DFT results

At the r2SCAN+rVV10 level, Sr3Te2Se (Immm) shows a constant-volume specific heat (Cv, 298 K) of 0.245 J/(g K).
At the r2SCAN and r2SCAN+rVV10 level, B1 BaS shows a high-frequency relative permittivity of 4.41, an ionic permittivity of 8.20, a refractive index of 2.10, a double refraction of 0.000, a reflectance R (hν < E_g) of 0.126 and an electronic polarisability of 8.29 Å³ per formula unit. In the lab, BaS (Fm-3m) shows an electronic permittivity of 4.64 (rock-salt) and a refractive index of 2.155 (at 589 nm).